Formula	Space group	Case	Method	Result	measured
cubic Ba3Fe3O6(AsO4)	P2_13	-	r²SCAN+U	V/N 18.4 Å³/atom	-
ZrMn2Be3	P6/mmm	-	DFT (r2SCAN)	ρ_calc 5.02 g/cc; energy relative to the most stable decomposition products 114 meV/atom; atomization energy per atom 4.03 eV per atom; D(EF) 0.06 per eV per atom	-
rhombohedral NiCo2SnO6	R3	-	r²SCAN+U+rVV10	magnetic moment per atom 0.20 μ_B/atom	-
tetragonal silver gallium telluride	I-42d	-	DFT (r2SCAN)	ρ_calc 5.85 g/cc; energy relative to the most stable decomposition products -40 meV/atom; atomization energy per atom 2.90 eV per atom	density 5.96 g/cm³ (chalcopyrite), cohesive energy 2.81 eV per atom (heat of atomization)
orthorhombic lanthanum ferrite	Cmcm	-	DFT (r2SCAN)	ρ_calc 5.29 g/cc; energy relative to the most stable decomposition products 59 meV/atom; atomization energy per atom 6.15 eV per atom	LaFeO3 (orthorhombic, Pnma): density 6.63 g/cm³
rhombohedral KTiTe2	R-3m	-	DFT (r2SCAN)	lowest zone-centre optical mode frequency 92 1/cm; highest Γ-point phonon frequency without LO–TO splitting 238 1/cm	-
AlPO4	Pnma	-	DFT (r2SCAN)	V/N 9.9 Å³/atom	AlPO4 (P3221): volume 12.88 Å³/atom (298 K, diffraction)
cubic Y4RuCd	F-43m	(331) surface plane	DFT (r2SCAN)	surface formation energy 1.14 J m-2	-
tetragonal Ir3Cu5	P4/n	-	DFT (r2SCAN)	magnetic moment per atom 0.00 μ_B/atom	-
Cs7Sc4VS12	P3m1	(10-11) surface	DFT (r2SCAN)	surface formation energy 0.23 J m-2	-
Mg3VO4	Cmmm	-	hybrid DFT (HSE06)	V/N 9.4 Å³/atom	-
triclinic CuVF4	P1	-	r²SCAN+U	E_form -2.55 eV per atom	-
ZnGa2O2	P21/c	-	DFT (r2SCAN)	energy relative to the most stable decomposition products 34 meV/atom	-
Cu3O2(BO3)	P21/c	-	r²SCAN+U	E_form -1.25 eV per atom	-
CaAuSb	P63/mmc	(10-13) surface	r²SCAN+rVV10	surface formation energy 0.80 J m-2	-
Mn(NH2)2	I-42d	-	r²SCAN+rVV10	E_form -0.37 eV per atom	-